MgZr(PO4)2·4H2O (P-1): calculated and measured properties

Volume. Calculations give 9.82 Å³/atom with DFT-r2SCAN, 9.85 Å³/atom with the RPA on the volume (on r²SCAN's orbitals) and 9.56 Å³/atom with r²SCAN+rVV10. Measurements give 9.85 Å³/atom (diffraction).